PBE predicts that ordered CaMg₀.₅Zn₁.₅O₃ in R3 (biaxially strained by -1% in the (0001) plane) has a hole mass (harmonic mean over directions) of 2.227 m_e, an energy relative to the unstrained cell of 1.278 meV/atom and a mean in-plane stress, positive in tension of -1.396 GPa.
HSE06@PBE predicts that B3 AlAs (+1.5% shear deformation between [001] and [110]) has a calculated band gap of 2.08 eV. Experimentally, unstrained AlAs (F-43m) has a band gap of 2.23 eV.
PBEsol gives Sc3In2N5 in R-3m (-1.6% biaxial strain in the (0001) plane) (remark: doubtful: the differences between the cells may be largely numerical noise or rounding) a mean electron effective mass of 0.34 m_e.
WC gives a sheet of BiSb₅Se₉ (in-plane uniaxial ε = +2.4%, ⊥ shortest lattice translation, other dimensions kept constant) an electron affinity of 5.14 eV.
SevenNet-l3i5 (machine-learned potential) predicts that CuAu-ordered In₀.₅Ga₀.₅Sb in P4̄m2 has a volume of 33.1 Å³/atom.
PBE predicts that ordered Rb₀.₅K₀.₅NbO₃ in P4/mmm (uniaxial strain ε = +1.6% along [001]) (remark: doubtful) has a hole mass (harmonic mean over directions) of 1.526 m_e.
LAK gives ordered Zr₀.₅Hf₀.₅Si in Pmmm a density of states within about 0.2 eV of the Fermi level of 0.390 states/eV per atom and a mean Fermi velocity of 4.697 10⁵ m/s.
PBE predicts that ZrSnSe₄ in Imma has a formation energy of -0.78 eV/atom.
PBE gives In3GaO6 in R3 a volume of 12.4 Å³/atom.
PBE predicts that TlInClBr in P4mm (remark: doubtful) has a mean electron effective mass of 0.26 m_e.
PBE predicts that ordered Na₃OCl₀.₅I₀.₅ in P4/mmm has a formation energy of -1.38 eV/atom.
PBEsol gives PtSi in P2₁3 a volume of 14.7 Å³/atom. Experimentally, PtSi (Pnma) has a volume of 14.95 Å³/atom (diffraction).
rev-vdW-DF2 gives Cr₂PBr₂I in Pmm2 (↑↓↑↓ spin stacking of (010) planes) a density of 4.907 g/cm³ and a mean distance to the nearest neighbour of 2.492 Å.
PBEsol gives 2H-SiC in P63mc a volume of 10.4 Å³/atom. Experimentally, it has a volume of 10.34 Å³/atom (diffraction).
PET-OMat-S (machine-learned potential) predicts that CoAuSn8 in C222 (remark: without LO-TO splitting) has a highest zone-center phonon frequency of 184 cm-1.
rev-vdW-DF2 gives TiO2 in P3221 (-1.6% biaxial strain in the (0001) plane) (remark: without LO-TO splitting) a highest zone-center phonon frequency of 934 cm-1. Measurements on unstrained TiO2 (rutile, P42/mnm) find a highest zone-centre phonon of 826 cm⁻¹ (Raman-active B2g mode).
GFN1-xTB (tight binding) predicts that Ti2VCN2 in C2/m (-1.5% biaxial strain in the (100) plane) has a volume of 8.5 Å³/atom.
HSE06@PBE predicts that ordered Sn₀.₅Si₀.₅O₂ in P2₁ (uniaxial strain ε = +3.6% along [100]) has a calculated band gap of 4.23 eV.
r²SCAN gives RuNi in P4/mmm a lattice constant a of 2.577 Å, a lattice constant c of 3.638 Å, a density of 10.98 g/cm³, a mean distance to the nearest neighbour of 2.575 Å, a shortest distance from Ni to its first shell of neighbours of 2.575 Å and a longest distance from Ni to its first shell of neighbours of 2.577 Å.
PET-OMat-S (machine-learned potential) predicts that ScAuCdAl in F4̄3m has a volume of 19.1 Å³/atom.
SCAN gives MnPtTe2 in P-3m1 a density of states within about 0.4 eV of the Fermi level of 0.532 states/eV per atom and a largest spin moment on one atom of 4.023 μB.
HSE06@PBE gives LaLuO₃ in P3m1 (biaxially strained by +0.5% in the (0001) plane) a calculated band gap of 5.88 eV. In the lab, LaLuO3 (Pnma) shows an optical gap of 5.6 eV (at an unstated temperature, on a single crystal).
PBEsol predicts that YSc₂InN₄ in P4/mmm has a bulk modulus of 188 GPa.
SevenNet-l3i5 (machine-learned potential) predicts that A-Gd₂O₃ has a volume of 14.5 Å³/atom. In experiments on Gd2O3 (Ia-3), the volume is 15.70 Å³/atom (diffraction).